First-principles data

Formula	Space group	System	experimental value	Functional	Remark	Result
NaAsSe2	Cm, No. 8	-	-	PBEsol	-	Na–neighbour distance averaged over the 6 closest atoms 2.907 Å
ZrSnS4	P3m1, No. 156	-	-	PBE+D3(BJ)	-	mh* (harmonic average over directions) 0.808 m_e
MnFe2Co	Pmmm, No. 47	-	-	MEAM (force field)	-	mean atomic volume 11.6 A^3/atom
InSe	-	ultrathin sheet, 2L, θ = 180°, Se-over-hollow registry	-	HSE06@PBE	-	ionization potential (IP) 5.95 eV
PtClBr	-	ultrathin sheet, parallel bilayer, Br-on-Cl stacking	-	PW91	doubtful	work function Φ 5.31 eV
Cd2ZnHgS2Se2	Pm	1 + 1 superlattice	-	Stillinger-Weber (force field)	-	Voigt–Reuss–Hill shear modulus 31.46 GPa; E_VRH 81.17 GPa; Poisson's ratio (Hill) 0.290; longitudinal sound speed in the polycrystalline material 4.235 km/s; polycrystalline transverse sound velocity 2.303 km/s; θD^el 261.8 K
Sr2ZrTiO6	P4/mmm, No. 123	2:2 superlattice	-	PBEsol	-	calculated band gap Eg 1.82 eV
ordered In0.5Ga0.5Se	Pmn21, No. 31	-	-	GW (G0W0 from PBE)	-	calculated band gap Eg 1.25 eV
In2AlGaP4	Pm, No. 6	1:1 superlattice	Al0.25Ga0.25In0.5P (alloy, F-43m): band gap = 2.25 eV (disordered alloy, at direct-indirect crossover composition)	HSE06@PBE	-	calculated band gap Eg 1.59 eV
InGaAl2N4	P3m1	1 + 1 superlattice	-	MACE-MPA-0 (machine-learned potential)	-	mean atomic volume 12.2 A^3/atom
ordered Al0.5Ga0.5As	P3m1, No. 156	2:2 superlattice	-	PBEsol	-	mh* (harmonic average over directions) 0.164 m_e
VTaO4	I-4m2, No. 119	-	-	PBE	-	density of states within about 0.4 eV of the Fermi energy 0.415 states/eV per atom; spin polarisation of the electronic states near the Fermi level 90.63 %; maximum spin magnetic moment on a single atom 2.053 μ_B
OsAsP	P2/m, No. 10	1:1 superlattice	-	r2SCAN	-	electron effective mass m* 0.75 m_e
CaMgCd2Cl8	P2/m, No. 10	1:1 superlattice	-	revPBE+D3(BJ)	doubtful: it includes the strain energy of another functional's geometry	enthalpy of formation -1.73 eV/atom
ZrTi	P-6m2	1 + 1 superlattice	-	AM05	-	density of states within about 0.4 eV of the Fermi energy 1.212 states/eV per atom
RhNiCu	P3m1, No. 156	-	-	LDA	doubtful: it includes the strain energy of another functional's geometry	enthalpy of formation 0.09 eV/atom
CaCl2	-	sheet, two layers, parallel, Cl over Ca	-	r2SCAN+D3(BJ)	-	ionization potential (IP) 8.41 eV
TaVNb2As2P2	Pmn21, No. 31	2:2 superlattice	-	PBEsol	-	enthalpy of formation -0.83 eV/atom
Y2MnNiCo2	Pmna, No. 53	2:2 superlattice	-	PBEsol	-	calculated band gap Eg 0.00 eV
WSTe	-	ultrathin sheet, 2L, θ = 180°, S atop W	-	PBE	doubtful	electron affinity 2.99 eV
ScBiSe2Te	-	sheet	-	HSE06	doubtful	ionization potential (IP) 5.16 eV
Zr2GeSiO8	Pm	-	-	SevenNet-0 (machine-learned potential)	-	enthalpy of formation -2.63 eV/atom
GeBrI	-	ultrathin sheet, bilayer, 180° twist, I on top of I	-	LDA	doubtful	ionization potential (IP) 6.69 eV
MgCdSi2P4	I-4, No. 82	-	-	MACE-MPA-0 (machine-learned potential)	-	elastic stiffness constant C44 41.57 GPa; maximum zone-centre vibrational frequency of the computational cell 414.9 1/cm; Poisson's ratio (Hill) 0.331; longitudinal sound speed in the polycrystalline material 6.322 km/s; polycrystalline transverse sound velocity 3.179 km/s; θD^el 381.4 K
MoGeSi	Cmcm, No. 63	-	-	LDA	-	calculated band gap Eg 0.00 eV
MoTe2	-	ultrathin sheet, bilayer, parallel stacking, Te over Te	-	optB86b-vdW	-	calculated minimum direct band gap 1.086 eV
CdHg2Zn3S6	Cm, No. 8	-	-	r2SCAN	-	mean atomic volume 22.6 A^3/atom
Bi2Te3	-	ultrathin sheet	-	PBE+D3(BJ)	-	ionization potential (IP) 5.34 eV
ordered Sn0.5Ge0.5Te	P3m1, No. 156	3:3 superlattice	-	PET-OMat-S (machine-learned potential)	-	mean atomic volume 30.8 A^3/atom
CdZnSeS	Pmm2	3 + 3 superlattice	Cd0.5Zn0.5S0.5Se0.5 (wurtzite, P63mc): band gap = 2.43 eV (film, 300 K, optical transmission)	HSE06@PBE	-	calculated band gap Eg 1.79 eV
Al3Ga3Sb2As4	Pm, No. 6	1:1 superlattice	-	r2SCAN	doubtful: it includes the strain energy of another functional's geometry	enthalpy of formation -0.40 eV/atom
CsRbSe	P4/nmm, No. 129	3:3 superlattice	-	PET-OMat-S (machine-learned potential)	-	enthalpy of formation -1.07 eV/atom